Calculations on Pb2HfNbS6 [Pmm2] with LDA yield a calculated Eg of 0.0 eV. Calculations on Cs2TiF6 [P-3m1] (-1.5% biaxial strain in the (0001) plane) with PET-OMat-S+D3(BJ) (machine-learned potential) yield a strain energy per atom of 1.584 meV/atom and an average of the two in-plane principal stresses (tension taken as positive) of -0.904 GPa. Calculations on ordered Mg0.75Cd0.25 [P63/mmc] with revPBE+D3(BJ) (remark: doubtful) yield an electronic density of states near the Fermi level (within about 0.2 eV) of 0.276 states/eV per atom. Calculations on KFeSe2 [C2/c] with PET-OMat-S (machine-learned potential) (remark: not the ground state) yield an average volume per atom of 28 Å^3/atom. Calculations on ordered W0.5Mo0.5Co3 [P-6m2] with GGA-PBE yield an average volume per atom of 12 Å^3/atom. Calculations on CaAu2Si2 [I4/mmm] (6 GPa) with PET-MAD-S 1.6 (machine-learned potential) yield an average volume per atom of 18 Å^3/atom. In the lab, CaAu2Si2 (I4/mmm) at ambient pressure shows a volume of 18.70 Å³/atom (diffraction). With WC, we obtain for MnFe2Pd4Pt5 [Pmm2] a net spin moment of 1.1 μB/atom. With GGA-PBEsol, we obtain for W2MoN3 [P-6m2] (-2% axial strain in the [1-100] direction) a lattice constant a of 2.808 Å, a lattice constant c of 8.652 Å, a volumetric mass density of 14.05 g cm⁻³, an average distance from each atom to its closest neighbor of 2.148 Å, a minimum distance from Mo to its nearest neighbors of 2.201 Å and a distance from Mo to its farthest first-shell neighbor of 2.220 Å.